First-principles data

Ba3Bi2O7 (space group I4/mmm), (001) plane strained biaxially by +3%
functional: DFT-PBEsol
V/N: 18.2 Å³ per atom

chalcopyrite AgAlTe2, (100) plane strained biaxially by +1.5%
functional: hybrid DFT (HSE06)
calculated band gap: 2.03 eV
experimental value: unstrained AgAlTe2 (chalcopyrite, I-42d): band gap = 2.27 eV (300 K)

Li3CuCl6 (space group R3)
functional: hybrid DFT (HSE06)
net magnetization: 0.20 Bohr magnetons per atom

Mg5SnSe4Te2 (space group Pmm2)
functional: DFT (r2SCAN)
mass per unit volume: 4.633 g/cm3
mean nearest-neighbour (NN) spacing: 2.860 Å
lattice parameter a: 3.621 Å
lattice parameter b: 11.75 Å
unit-cell edge length c: 6.835 Å
mean bond length between the Mg site and its 6 nearest neighbours: 2.878 Å

InAl4P4As (space group I-4), on the lattice of GaAl4P4As
functional: MACE-MPA-0 (machine-learned potential)
GH: 39.16 GPa
Young's modulus (Voigt–Reuss–Hill average): 104.7 GPa
elastic stiffness constant C11: 149.0 GPa
elastic stiffness constant C12: 79.14 GPa
elastic stiffness constant C13: 92.36 GPa
elastic stiffness constant C33: 138.2 GPa

La2MnO4 (space group I4/mmm)
functional: r²SCAN-L
electronic DOS in a window of about ±0.4 eV centered on the Fermi energy: 0.308 states/eV per atom
DOS spin polarization near EF: -50.95 %
largest single-site spin moment (m_max): 3.385 Bohr magnetons

SrPtSn3 (space group I4mm)
functional: PET-OMat-S (machine-learned potential)
GH: 17.22 GPa
Young's modulus (Voigt–Reuss–Hill average): 47.25 GPa
elastic stiffness constant C11: 88.16 GPa
elastic stiffness constant C12: 46.12 GPa
elastic stiffness constant C13: 49.99 GPa
elastic stiffness constant C33: 85.99 GPa

Zr3Pd3Al2Ga (space group Amm2)
functional: MACE-MPA-0 (machine-learned potential)
remark: doubtful: it relaxed to a cell whose proportions differ from the given one's by over 8%
bulk modulus B: 131 GPa

RaMoF6 (space group R-3m), (11-20) plane strained biaxially by -2%
functional: hybrid DFT (HSE06)
calculated band gap: 2.25 eV

Sn6S5 (space group C2/m)
functional: TM
remark: doubtful: it includes the strain energy of another functional's geometry
ΔEf: -0.41 eV/atom

Cr3W6Ta2 (space group C2/m)
functional: DFT-PBEsol
elastic Debye temperature θD: 366.7 K

Cs4HClBr2 (space group P2/m)
functional: DFT-PBEsol
bulk modulus B: 12 GPa

W3Ti2Si2C7 (space group R3m), at 1.5 GPa
functional: PET-OMAD-S (machine-learned potential)
V/N: 12.0 Å³ per atom

In4Se5S3 (space group Cm), Cm order with 52% unlike pairs
functional: DFT (LDA)
remark: doubtful: it includes the strain energy of another functional's geometry
ΔEf: -0.44 eV/atom

AuInS2 (space group P42/m), (001) plane strained biaxially by -0.5%
functional: hybrid DFT (HSE06)
average electron effective mass: 1.29 mₑ

orthorhombic tridymite (SiO2) (space group C2221), +2% [100] uniaxial strain, lateral dimensions fixed
functional: HSEsol
calculated smallest direct gap: 7.340 eV
experimental value: unstrained SiO2 (P42/mnm): optical gap = 8.75 eV (single crystal, 290 K, optical absorption threshold)